Calculated properties

[DFT-r2SCAN] MnRhIrSi (F4̄3m, #216): V/N = 13.3 Å³/atom
[DFT-r2SCAN] diuranium pentoxide (U₂O₅) (P6₃/mmc, #194): V/N = 12.0 Å³/atom; vs experiment: U2O5 (Pnma): volume = 16.04 Å³/atom (diffraction)
[DFT-r2SCAN] Mg3ZnO4 (Pm-3m): V/N = 9.4 Å³/atom
[r2SCAN+U+rVV10] Cr₂VO₃(OH)₃ (Pmn2₁, #31): V/N = 7.9 Å³/atom
[r2SCAN+rVV10] MnSbO₄ (P1̄, #2): V/N = 10.8 Å³/atom
[r2SCAN+U] Fe2CrRuO6 (R3): V/N = 10.2 Å³/atom
[DFT-r2SCAN] ScZrAsTe (R3m, #160): V/N = 22.5 Å³/atom
[r2SCAN+rVV10] LiBeAs (P63/mmc): V/N = 15.4 Å³/atom; vs experiment: LiBeAs (P4/nmm): volume = 14.57 Å³/atom (diffraction)